compound & symmetry & case & experimental value & theory & remark & result \\
\hline
InCu3O2 & R-3m & - & - & MACE-MPA-0 (machine-learned potential) & without LO-TO splitting & ω_max(Γ) 610 1/cm \\
rock-salt SnS & Fm-3m & - & volume 24.39 Å³/atom (diffraction) & WC & - & volume per atom 23.7 Å3/atom \\
BaAu2Al3 & P6/mmm & - & - & PET-OMAD-S (machine-learned potential) & - & E_f -0.49 eV/atom \\
HfNb2Al & P4/mmm & on the lattice of TaNb2Al & - & GGA-PBEsol & - & electronic density of states near the Fermi level (within about 0.2 eV) 0.884 states/eV per atom; avg. Fermi velocity v_F 3.267 10⁵ m/s; directionally averaged bare plasma frequency 4.490 eV; basal-plane Drude plasma energy ħω_p 4.491 eV; intraband plasma energy for polarisation parallel to the c axis 4.490 eV; direction-averaged resistivity scaling figure of merit (ρ_0λ) 9.854 10⁻¹⁶ Ω m² \\
ordered Sn0.25Si0.75 & P-3m1 & - & - & SG4 & - & volume per atom 23.0 Å3/atom \\
ordered Zn1.5Cd0.5InPN4 & P1 & - & - & r²SCAN & - & E_f -0.38 eV/atom \\
ordered InSe0.75S0.25 & R3m & uniaxial strain ∥ [11-20]: -1% & - & MACE-MPA-0+D3(BJ) (machine-learned potential) & - & volume per atom 29.3 Å3/atom \\
CuNi4AlP & P4/mmm & fixed PdNi4AlP cell & - & r²SCAN & - & ρ_ph(300 K) in the ab plane 11.78 μΩ-cm; phonon-induced electrical resistivity in the c direction at room temperature 6.641 μΩ-cm; electron-phonon coupling constant λ 0.198; electron MFP at room temperature 13.96 nm \\
ScCd3AlO6 & R3m & at 12 GPa & - & GGA-PBEsol & - & volume per atom 12.2 Å3/atom \\
ordered SrTe0.2S0.6Se0.2 & Cm & - & - & SevenNet-0 (machine-learned potential) & - & E_f -2.03 eV/atom \\
Y2Pt2Ni & Immm & - & - & r²SCAN & - & volume per atom 19.7 Å3/atom \\
KCdCl2Br & P4/mmm & - & - & GGA-PBEsol & - & volume per atom 28.9 Å3/atom \\